F<sub>9</sub>NiPb<sub>2</sub>Rb<sub>3</sub> [P-3m1, trigonal]
functional: r2SCAN+U
total magnetic moment per atom: 0.00 μB per atom

FeLa<sub>3</sub>O<sub>7</sub> [Cmcm, orthorhombic]
functional: r2SCAN+U
total magnetic moment per atom: 0.29 μB per atom

FeHf<sub>4</sub>N<sub>2</sub> [Cmcm, orthorhombic]
functional: r2SCAN
total magnetic moment per atom: 0.00 μB per atom

AgCuPtO4 [Imma]
functional: r2SCAN+U
total magnetic moment per atom: 0.00 μB per atom

FeLi<sub>2</sub>Mg<sub>2</sub>MnO<sub>16</sub>P<sub>4</sub> [P1, triclinic]
functional: r2SCAN+U
total magnetic moment per atom: 0.00 μB per atom

CuMn7(PO4)12 [P1]
functional: r2SCAN+U
total magnetic moment per atom: 0.00 μB per atom

C<sub>14</sub>H<sub>18</sub>Cl<sub>2</sub>CrN<sub>2</sub> [P-1, triclinic]
functional: r2SCAN+rVV10
total magnetic moment per atom: 0.11 μB per atom

CrMnTi [Imma, orthorhombic]
functional: r2SCAN
total magnetic moment per atom: 0.29 μB per atom

Ba8Sr2Ga [C2/m]
functional: r2SCAN
total magnetic moment per atom: 0.00 μB per atom

AgNi<sub>9</sub>Ta<sub>2</sub> [P4/mmm, tetragonal]
functional: r2SCAN
total magnetic moment per atom: 0.00 μB per atom

AlCu<sub>2</sub>Fe<sub>2</sub>GaTi<sub>2</sub> [P-4m2, tetragonal]
functional: r2SCAN
total magnetic moment per atom: 0.00 μB per atom

VFe2Rh [P4/mmm]
functional: r2SCAN
total magnetic moment per atom: 0.93 μB per atom

Li2Ag3OsO6 [C2/m]
functional: r2SCAN
total magnetic moment per atom: 0.00 μB per atom

Sr2CoGe2O7 [P-421m]
functional: r2SCAN+U
total magnetic moment per atom: 0.00 μB per atom
measured: saturation moment per atom = 0.275 μB (in a saturating field, along c, 1.4 K, pulsed-field magnetization)

F<sub>3</sub>V [P2<sub>1</sub>/c, monoclinic]
functional: r2SCAN+U
total magnetic moment per atom: 0.50 μB per atom

BaCaSr<sub>4</sub> [C2/m, monoclinic]
functional: r2SCAN
total magnetic moment per atom: 0.00 μB per atom